| formula | space group | theory | result | experiment |
|---|---|---|---|---|
| Ca<sub>2</sub>GeRh<sub>4</sub>Sn<sub>3</sub> | P-4m2, tetragonal | r2SCAN | ħω_p (intraband, unscreened) 3.91 eV; lowest bare plasma energy over all polarisations 2.69 eV; lowest plasmon energy 12.38 eV; −ε<sub>1</sub>/ε<sub>2</sub> at 633 nm 0.70; solar absorptance of an opaque sample 37 %; visible light transmittance of a 10 nm film 37 % | - |
| AlS<sub>3</sub>Y | Pnma, orthorhombic | r2SCAN | mean Bader basin volume V<sub>Bader</sub> of Y 14.2 Å³; mean Bader basin volume V<sub>Bader</sub> of Al 4.7 Å³; mean Bader basin volume V<sub>Bader</sub> of S 25.8 Å³ | - |
| Cs<sub>2</sub>H<sub>5</sub>MgRb | Immm, orthorhombic | r2SCAN | effective hole mass along the crystallographic c axis 0.78 mₑ; hole effective mass along [010] 1.3 mₑ; hole eff. mass (a direction) 6.7 mₑ | - |
| Pd<sub>7</sub>Ta | I4/mmm, tetragonal | r2SCAN | 400–700 nm absorption cross section per volume of a sphere in water in the small-particle limit 12 μm²/μm³; 700–1350 nm absorption cross section per volume of a sphere in water in the small-particle limit 2.7 μm²/μm³ | - |
| C<sub>14</sub>H<sub>10</sub>HgN<sub>6</sub>S<sub>2</sub> | C2/c, monoclinic | r2SCAN+rVV10 | number of electrons in occupied 1s states per H atom 0.7; hydrogen 1s band centre (filled states only, valence band top at zero) -5.73 eV; number of electrons in occupied 3p states per S atom 4.3; sulfur 3p band centre (filled states only, valence band top at zero) -2.47 eV | - |
| Ca<sub>7</sub>IrN<sub>6</sub> | Ibam, orthorhombic | r2SCAN | energy above hull (E<sub>hull</sub>) 86 meV atom⁻¹; atomization energy per atom 4.40 eV per atom; density 4.12 g/cm3; ΔE<sub>f</sub> with SOC -0.797 eV per atom | - |
| YVO4 | I41/amd | HSE06 | computed smallest valence-to-conduction band separation at the same k-point 4.49 eV; bandgap calculated with spin–orbit coupling (SOC) 4.49 eV | band gap = 3.8 eV (zircon, single crystal, optical absorption and reflectance), band gap = 3.7 eV (host lattice of activated phosphor) |
| Ba3GaN3 | P63/m | r2SCAN | EFG V<sub>zz</sub> (Ba) 20.2 ×10²¹ V/m²; asymmetry parameter η of the Ba EFG tensor 0.15; absolute value of the nuclear quadrupole coupling constant of barium 115 MHz; frequency of the uppermost Ba NQR line 57.8 MHz; EFG V<sub>zz</sub> (Ga) 18.9 ×10²¹ V/m²; asymmetry parameter η of the Ga EFG tensor 0.00 | - |
| Cu<sub>6</sub>GdNaO<sub>8</sub> | Pm-3, cubic | r2SCAN | energy above hull (E<sub>hull</sub>) 17 meV atom⁻¹; atomization energy per atom 4.50 eV per atom; density 6.72 g/cm3 | - |
| Y2ScGa | P4/mmm | r2SCAN | mean net atomic charge of Y from Bader analysis 1.04 e; mean net atomic charge of Ga from Bader analysis -1.78 e | - |
| Li<sub>3</sub>MnO<sub>6</sub>Rh | C2, monoclinic | r2SCAN+U | Mn atomic magnetic moment μ(Mn) 2.62 μ_B; Rh atomic magnetic moment μ(Rh) -0.87 μ_B | - |
| CaIr<sub>2</sub>Y<sub>2</sub> | P4/mbm, tetragonal | r2SCAN | dip position in the reflection spectrum 520 nm; dip reflectivity R<sub>dip</sub> 46 % | - |
| C<sub>3</sub>CrSc<sub>3</sub> | Cmcm, orthorhombic | r2SCAN | mean net atomic charge of Sc from Bader analysis 1.70 e; mean net atomic charge of Cr from Bader analysis 0.62 e; mean net atomic charge of C from Bader analysis -1.90 e | - |
| Ga<sub>2</sub>MgO<sub>4</sub> | R3m, rhombohedral | r2SCAN | m<sub>e</sub>* in the ab plane 0.29 mₑ; effective electron mass in the c direction 0.28 mₑ | - |
| Cu<sub>2</sub>GaSeTe<sub>2</sub> | Cc, monoclinic | r2SCAN+rVV10 | modulus of rigidity 20.9 GPa; Young's modulus (Y) 56.7 GPa; Poisson ratio (ν) 0.35; density 6.06 g/cm3; B 64.6 GPa; universal elastic anisotropy index 0.99 | - |
| Mo<sub>2</sub>S<sub>4</sub>Se<sub>2</sub>W | P3m1, trigonal | r2SCAN+rVV10 | EFG V<sub>zz</sub> (W) -18.4 ×10²¹ V/m²; asymmetry parameter η of the W EFG tensor 0.00 | - |
| Bi<sub>2</sub>HfNi<sub>4</sub>Sb<sub>2</sub>Zr<sub>2</sub> | I-42m, tetragonal | r2SCAN | m<sub>e</sub>* in the ab plane 0.34 mₑ; effective electron mass in the c direction 0.92 mₑ | - |
| IrMg<sub>8</sub>Sn<sub>2</sub> | Immm, orthorhombic | r2SCAN | 400–700 nm absorption cross section per volume of a sphere in water in the small-particle limit 9.6 μm²/μm³; 700–1350 nm absorption cross section per volume of a sphere in water in the small-particle limit 3.9 μm²/μm³ | - |
| Al<sub>2</sub>SSe<sub>2</sub> | C2/m, monoclinic | r2SCAN+rVV10 | conduction-band effective mass 0.57 mₑ | - |
| NbSn<sub>4</sub>V | I4/mcm, tetragonal | r2SCAN | cell volume per atom 22 Å³ per atom | - |
| GaIr<sub>3</sub>Na<sub>4</sub>S<sub>8</sub> | R-3m, rhombohedral | r2SCAN | conduction-band effective mass 0.47 mₑ | - |
| InZn | Pm-3m, cubic | r2SCAN | ħω_p (intraband, unscreened) 12.06 eV; lowest plasmon energy 11.42 eV; −ε<sub>1</sub>/ε<sub>2</sub> at 633 nm 9.0; solar absorptance of an opaque sample 3 %; visible light transmittance of a 10 nm film 16 %; absorptive part ε<sub>2</sub> of the interband dielectric function averaged from 800 to 2500 nm 44 | - |
| AlSb<sub>2</sub>Zr<sub>5</sub> | I4/mcm, tetragonal | r2SCAN | EFG V<sub>zz</sub> (Al) 1.34 ×10²¹ V/m²; asymmetry parameter η of the Al EFG tensor 0.00; absolute value of the nuclear quadrupole coupling constant of aluminum 4.75 MHz; frequency of the uppermost Al NQR line 1.43 MHz; EFG V<sub>zz</sub> (Sb) 12.0 ×10²¹ V/m²; asymmetry parameter η of the Sb EFG tensor 0.93 | - |
| AgBaSb | R3m, rhombohedral | r2SCAN+rVV10 | energy offset between the first and second valence bands 0.00 eV | - |
| Mn2Ru(CN)6 | P-31m | r2SCAN shifted to the HSE06 gap | ordinary index n<sub>o</sub> at 589 nm (E ⊥ c) 1.94; n<sub>c</sub>(589 nm) 2.19 | - |
| MgO<sub>3</sub>Ti | I4/mcm, tetragonal | r2SCAN | density 3.84 g/cm3 | MgO3Ti (hexagonal, R-3): density = 4 g/cm³ (approximate) |
| NbNi<sub>2</sub>Se<sub>2</sub>Te | P2<sub>1</sub>/m, monoclinic | r2SCAN+rVV10 | EFG V<sub>zz</sub> (Nb) -4.38 ×10²¹ V/m²; asymmetry parameter η of the Nb EFG tensor 0.19; absolute value of the nuclear quadrupole coupling constant of niobium 33.9 MHz; frequency of the uppermost Nb NQR line 5.63 MHz; EFG V<sub>zz</sub> (Te) -14.6 ×10²¹ V/m²; asymmetry parameter η of the Te EFG tensor 0.53 | - |
| AgS<sub>4</sub>Te<sub>2</sub> | C2/m, monoclinic | r2SCAN+rVV10 | B<sub>0</sub> 36 GPa | - |
| O<sub>5</sub>PbUZn | C2/c, monoclinic | r2SCAN shifted to the HSE06 gap | refractive index n for 589 nm light polarised at 10° to the c axis 2.10; index of refraction along b at a wavelength of 589 nm 2.19; n (λ = 589 nm, E nearly ⊥ bc) 2.25 | - |
| CCoInY<sub>2</sub> | P4/mmm, tetragonal | r2SCAN | EFG V<sub>zz</sub> (Y) -11.3 ×10²¹ V/m²; asymmetry parameter η of the Y EFG tensor 0.30; EFG V<sub>zz</sub> (Co) -10.7 ×10²¹ V/m²; asymmetry parameter η of the Co EFG tensor 0.00; absolute value of the nuclear quadrupole coupling constant of cobalt 109 MHz; frequency of the uppermost Co NQR line 23.3 MHz | - |
| CH<sub>6</sub>O<sub>8</sub>P<sub>2</sub>Pu | P2<sub>1</sub>/c, monoclinic | r2SCAN+rVV10 | formation energy -1.8 eV per atom | - |
| Cr3Al2B2 | Cmmm | r2SCAN | cell volume per atom 11 Å³ per atom | - |